First-principles data

At the PBEsol level, Am₂AsP (P4/mmm, #123) shows a bulk elastic modulus of 79 GPa.
According to rVV10, PtTaS₂Se₂ (Cm, #8) has a bulk elastic modulus of 44 GPa.
According to PBEsol, CuPd₂Fe (I4/mmm, #139) has a bulk elastic modulus of 192 GPa.
According to r2SCAN+rVV10, Ge₂TeSe (P4/mmm, #123) has a bulk elastic modulus of 59 GPa. When Ge2TeSe (alloy, R3m) is measured, the bulk modulus is 43 GPa (synchrotron powder XRD in a diamond anvil cell).
At the Stillinger-Weber (force field) level, Zn₅S₂SeTe₂ (R3m, #160) shows a bulk elastic modulus of 95 GPa.
At the PET-OMat-S (machine-learned potential) level, Au₃AgPd₂₀ (I4/mmm, #139) shows a bulk elastic modulus of 154 GPa.
According to r2SCAN, BaRa3Te4 (Pm-3m) has a bulk elastic modulus of 29 GPa.
According to MACE-MPA-0 (machine-learned potential), Al₂CuNi₃ (Cmmm, #65) has a bulk elastic modulus of 154 GPa.